First-principles data

epsilon-InSe in P-6m2
functional: r2SCAN+rVV10
bulk modulus: 28 GPa
experiment: InSe (3-layer polytype, R3m): bulk modulus = 35 GPa (ultrasonic measurement)

MgZr2O2N2 in F-43m
functional: r2SCAN
elastic shear modulus: 86 GPa
Young's modulus (Y): 218 GPa

BaY2Te4 in Pnma
functional: an optimally tuned hybrid with spin-orbit coupling
computed band gap E_g: 1.69 eV

HfV2Co in P4mm
functional: r2SCAN
remark: the magnetic order is undecided
net spin moment: 0.10 μ_B/atom

SrZnSb3 in Pbcm
functional: r2SCAN
volume: 28.4 A^3/atom

AsTeCl in R3m
functional: r2SCAN+rVV10
volume: 27.1 A^3/atom

Li3SrCuS3 in R3m
functional: HSE06
computed E_g^dir: 3.16 eV

Ca3TbAlTi3O12 in Pc, (3 1 -1) surface
functional: r2SCAN
surface formation energy: 1.38 J/m2